Q: What does HSE06 give for MgPaSbO6 (P-31c)?
A: The calculated E_gap is 4.60 eV.

Q: What does r2SCAN give for intermetallic Sc5CoRu4 (P4/mmm)?
A: The calculated E_gap is 0.00 eV.

Q: What does HSE06 give for the holmium iridium oxide Ho5Ir2O12 (C2/m) (remark: 4f levels left out)?
A: The calculated E_gap is 0.23 eV.

Task: estimate the r2SCAN result for the hafnium chromium germanide HfCrGe (I4/mmm).
Answer: calculated E_gap 0.00 eV

Task: estimate the HSE06 result for the hafnium oxide Hf2O (Pnnm).
Answer: calculated E_gap 0.00 eV

Task: estimate the r2SCAN+rVV10 result for Ca3AsP (P21/c).
Answer: calculated E_gap 1.24 eV

Experiment gives BaTeO3 (P21/m) an optical gap of 3.8 eV (from a Tauc plot for direct transitions, at an unstated temperature, by diffuse reflectance, on a powder).
Task: estimate the HSE06 result for barium tellurite (P21).
Answer: calculated E_gap 4.98 eV

Task: estimate the HSE06 result for RbFeSbF6 (P1).
Answer: calculated E_gap 4.06 eV

Task: estimate the HSE06 result for Sr8AsP3Cl4 (R-3m).
Answer: calculated E_gap 2.09 eV

Task: estimate the HSE06 result for V4O3F9 (P1).
Answer: calculated E_gap 2.46 eV

Task: estimate the r2SCAN result for the strontium gold silicide SrAuSi (P213).
Answer: calculated E_gap 0.00 eV

Task: estimate the HSE06 result for Na2TlGdO4 (Fmmm).
Answer: calculated E_gap 2.21 eV

Q: What does r2SCAN give for ScAu6In (C2/m)?
A: The calculated E_gap is 0.00 eV.

Q: What does HSE06 give for the cesium potassium plutonium chloride Cs4KPu3Cl12 (Im-3m)?
A: The calculated E_gap is 0.00 eV.

Task: estimate the HSE06 result for the cesium silver manganese sulfide Cs2AgMnS4 (Fddd).
Answer: calculated E_gap 1.03 eV

Task: estimate the HSE06 result for KMgP3O9 (R3).
Answer: calculated E_gap 7.51 eV

Task: estimate the r2SCAN result for ZrNbSb (I4/mmm).
Answer: calculated E_gap 0.00 eV

Q: What does HSE06 give for ascharite (Mg2[B2O4(OH)](OH))?
A: The calculated E_gap is 7.49 eV.

Task: estimate the r2SCAN+U result for YbWF6 (P-1).
Answer: calculated E_gap 0.00 eV

Q: What does HSE06 give for Tl5I2Cl3 (C2/m)?
A: The calculated E_gap is 2.71 eV.

Task: estimate the r2SCAN result for intermetallic Ba2AgZn6Ga (C2/m).
Answer: calculated E_gap 0.00 eV

Q: What does r2SCAN give for the zirconium silver gold carbide Zr4AgAuC2 (Amm2)?
A: The calculated E_gap is 0.00 eV.

Task: estimate the HSE06 result for C10H7Br5O2 (Cc).
Answer: calculated E_gap 4.18 eV

Task: estimate the HSE06 result for the thallium protactinium tantalum oxide Tl2PaTaO8 (Cmmm).
Answer: calculated E_gap 3.05 eV